1. cubic PbZrO$_3$ in Pm$\bar{3}$m: WC cell volume per atom 14.1 Å^3/atom [observed: PbZrO3 (Pbam): volume = 14.27 Å³/atom (100 K, diffraction)]
2. Al5P3As2 in R3m: PBE theoretical smallest valence-to-conduction band gap at the same k-point 2.225 eV
3. AlGa$_2$N$_3$ in Cmc2$_1$, under uniaxial strain of +2.4% in the [010] direction: PBEsol theoretical energy band gap 2.51 eV [observed: AlGa2N3 (alloy, P63mc): band gap = 4.09 eV (film, photoluminescence peak)]
4. TiWCN in P3m1: HSE06 magnetization M 0.25 Bohr magnetons per atom
5. Si$_2$C$_3$ in I$\bar{4}$m2, under uniaxial strain of +1.2% in the [001] direction: HSE06 theoretical energy band gap 2.00 eV
6. SrCaCu$_2$Bi$_4$ in P4mm: LDA cell volume per atom 25.1 Å^3/atom
7. Ca$_4$ScFe in Pnma: PBE maximum local spin moment 1.110 μB
8. Ta2NbSi6 in C222: PBEsol cell parameter a 4.765 angstrom, unit-cell edge length b 8.257 angstrom, unit cell dimension c 6.559 angstrom, theoretical density 8.021 g/cm³, mean NN distance 2.566 angstrom
9. TaSi$_2$C$_3$ in P3m1: PET-OMat-S (machine-learned potential) incompressibility 198 GPa
10. TiZr2O6 in C222: PBEsol theoretical density 2.594 g/cm³, mean NN distance 1.873 angstrom, cell parameter a 6.121 angstrom, unit-cell edge length b 10.30 angstrom, unit cell dimension c 6.625 angstrom, average nearest-neighbor distance at the 4-coordinate Zr site 1.955 angstrom
11. Al$_4$P$_3$N in P$\bar{4}$3m: PBE lowest zone-centre optic mode frequency (negative when imaginary) 154.6 cm^-1
12. Sr2ZrTiO6 in Amm2, on the lattice of Ba2ZrTiO6: mBJ theoretical energy band gap 3.69 eV
13. TaO$_2$F in P4$_2$/mmc, (001) plane strained biaxially by -1.5%: PBE ε$_{zz}$ (z normal to the (001) plane) 0.172 %
14. CuGe2N3 in Cmc21: PBE cell parameter a 9.614 angstrom, unit-cell edge length b 5.554 angstrom, unit cell dimension c 5.241 angstrom, theoretical density 5.953 g/cm³, mean NN distance 1.897 angstrom, distance from copper to the closest atom in its first coordination shell 2.037 angstrom
15. TiIr$_3$Al$_8$ in Cmmm: SCAN near-Fermi-level density of states (DOS, window half-width ≈ 0.4 eV) 0.336 states/eV per atom
16. TiMoCN in P3m1, under uniaxial strain of +1% in the [1$\bar{1}$00] direction: PBE near-Fermi-level density of states (DOS, window half-width ≈ 0.2 eV) 0.372 states/eV per atom, strain energy 1.393 meV atom⁻¹, uniaxial stress (tension positive) 4.486 GPa